DFT results

crystal  space group  system  experiment  theory  remark  result
Sb2SeTe2  -  sheet, +1.5% uniaxial strain along a shortest lattice vector  -  r2SCAN+D3(BJ)  doubtful  ionization potential (IP) 5.13 eV
AlCuNiCo  P4mm  -  -  DFT (PBEsol)  -  formation energy -0.13 eV atom⁻¹
InBAs2  R3m  -  -  r2SCAN+D3(BJ)  -  density of electronic states g(E) within roughly 0.2 eV on either side of the Fermi level 0.051 states/eV per atom
NbSnTiS6  Cm  -  -  PBE+D3(BJ)  doubtful  density of electronic states g(E) within roughly 0.2 eV on either side of the Fermi level 0.296 states/eV per atom
Rh2Gd  Fd-3m  -  net moment = 2.33 μB/atom (roughly, by magnetic measurements)  DFT (PBEsol)  -  magnetization M 2.33 μ_B/atom
rock-salt VN  Fm-3m  on the lattice of VO  -  DFT (PBEsol)  -  mean nearest-neighbour distance 2.065 Å; average of the 6 shortest interatomic distances from the N site 2.065 Å
Li2MoO4  Fd-3m  -  Li2MoO4 (R-3): formation enthalpy = -363.36 kcal/mol (298 K)  DFT (PBE)  -  formation energy -2.22 eV atom⁻¹
Zn2Cu3  R-3m  +4.5% isotropic strain within the (0001) plane  -  DFT (PBE)  -  unit cell dimension a 2.761 Å; unit-cell edge length c 31.05 Å; crystallographic density Dx 7.812 g/cm³; mean nearest-neighbour distance 2.569 Å; shortest Cu–X distance (X in the first shell) 2.548 Å; longest Cu bond length in the first coordination shell 2.761 Å
ScNiBi  F-43m  on the lattice of ScNiSb  -  DFT (PBEsol)  -  magnetization M 0.00 μ_B/atom
B1 ScSb  -  -  -  DFT (PBEsol)  -  DOS(EF) 0.176 states/eV per atom; ⟨vF⟩ 6.872 10⁵ m/s; VRH shear modulus G 37.90 GPa; E_Hill 96.83 GPa; single-crystal elastic constant C11 170.6 GPa; single-crystal elastic constant C12 23.44 GPa
ScMg2Se3F  P-6m2  +3% biaxial strain in the (0001) plane  -  DFT (PBEsol)  -  cell volume per atom 18.8 Å^3/atom
NiW  P4/mmm  biaxially strained by +1.6% in the (001) plane, cell otherwise fixed  -  DFT (PBEsol)  -  softest optical mode frequency at q = 0 (negative if unstable) 163.2 cm^-1
AlGaO3  R3  -  -  SevenNet-l3i5 (machine-learned potential)  -  formation energy -2.35 eV atom⁻¹
Y4SbO4Cl  C2/m  -  -  DFT (PBE)  -  crystallographic density Dx 5.022 g/cm³; mean nearest-neighbour distance 2.412 Å; unit cell dimension a 13.59 Å; lattice parameter b 3.920 Å; unit-cell edge length c 7.877 Å; conventional unit-cell parameter β 114.6 deg
ZrNF  F-43m  -  -  PET-MAD-S 1.6 (machine-learned potential)  -  cell volume per atom 11.5 Å^3/atom
CuAu  Amm2  -  CuAu (tetra-auricupride, P4/mmm): density = 15.03 g/cm³  DFT (PBEsol)  -  unit cell dimension a 2.758 Å; lattice parameter b 2.716 Å; unit-cell edge length c 8.190 Å; crystallographic density Dx 14.10 g/cm³; mean nearest-neighbour distance 2.611 Å
HfZrPb2O6  R3m  uniaxially strained by +1.6% along [0001], zero transverse strain  -  HSE06@PBE  doubtful: the step to a band edge, which was taken from another method's bands, may not hold here  calculated energy band gap 4.44 eV
B2 CoFe  Pm-3m  -  a = 2.855 Å (CsCl type (B2)), density = 8.2 g/cm³ (wairauite)  DFT (PBE)  -  unit cell dimension a 2.842 Å; crystallographic density Dx 8.307 g/cm³; mean nearest-neighbour distance 2.461 Å
AlY2As3  P-6m2  -  -  PET-MAD-S 1.6 (machine-learned potential)  -  softest optical mode frequency at q = 0 (negative if unstable) 45.30 cm^-1
W2MoReTe8  Pm  at 2 GPa  -  PBE+D3(BJ)  -  longest Re bond length in the first coordination shell 2.886 Å; volume change -4.067 %
AlMoTiC  P-6m2  -  -  PET-OMAD-S (machine-learned potential)  -  VRH shear modulus G 108.1 GPa; E_Hill 263.9 GPa; single-crystal elastic constant C11 285.6 GPa; single-crystal elastic constant C12 89.22 GPa; single-crystal elastic constant C13 95.40 GPa; single-crystal elastic constant C33 288.7 GPa
hexagonal perovskite NiRbCl3  -  +2% uniaxial deformation along [0001]  unstrained NiRbCl3 (P63/mmc): volume = 24.74 Å³/atom (diffraction)  r2SCAN meta-GGA  -  cell volume per atom 25.1 Å^3/atom
KEuHfWO6  F-43m  at 6 GPa  -  TPSS  -  magnetization M 0.68 μ_B/atom
α-cristobalite SiO2  P4_12_12  -  electronic permittivity = 2.211 (in the basal plane)  DFT (PBEsol)  -  softest optical mode frequency at q = 0 (negative if unstable) 44.01 cm^-1; average electronic part of the relative permittivity 2.252
BaGeBr4  P4/nmm  -  -  DFT-LDA  doubtful: it includes the strain energy of another functional's geometry  formation energy -1.62 eV atom⁻¹
ScGe2SbTe5  P3m1  -  -  HSE06 hybrid DFT  -  calculated energy band gap 0.62 eV
GaInN2  P3m1  P3m1-ordered, unlike-pair fraction 25%  In0.5Ga0.5N (alloy, wurtzite, P63mc): band gap = 1.75 eV (film, 295 K, optical absorption)  PBE0@PBE  -  calculated energy band gap 1.87 eV
YB6  Pm-3m  -  -  DFT (PBEsol)  -  DOS(EF) 0.123 states/eV per atom
SnHfS2Se2  P3m1  -  -  HSE06@PBE  -  calculated energy band gap 1.33 eV
Ni2PtCoFe6  P4mm  -  -  WC  -  density of electronic states g(E) within roughly 0.2 eV on either side of the Fermi level 0.935 states/eV per atom; spin polarization near EF -38.94 %; maximum local spin moment 2.714 μ_B
GaInSe2  -  atomically thin sheet  -  HSE06@PBE  doubtful  CBM depth below vacuum 3.85 eV
BaGeSi3O9  P-6c2  -  -  MACE-MPA-0 (machine-learned potential)  -  bulk modulus B 120 GPa